YNpMg₂Ni₈ (R3m, No. 160) was studied in the Hubbard-I limit (on PBEsol, with multiplets scaled as the lanthanides' are), where its f ion's valence in the Hubbard-I limit equals 4 and its energy to bring an electron from the filled bands into the f shell, in the Hubbard-I limit equals 0.0 eV. Within the Hubbard-I limit (on PBEsol, with multiplets scaled as the lanthanides' are), NpAs (Fm3̄m, No. 225) is found to have a f ion's valence in the Hubbard-I limit of 3 and an energy to bring an electron from the filled bands into the f shell, in the Hubbard-I limit of 4.4 eV. Within the Hubbard-I limit (on PBEsol, with multiplets scaled to measurement), inverse perovskite Yb₃SnO is found to have a f ion's valence in the Hubbard-I limit of 2. Within the Hubbard-I limit (on PBEsol, with multiplets scaled to measurement), EuSiF6 (R-3m) is found to have a f ion's valence in the Hubbard-I limit of 2.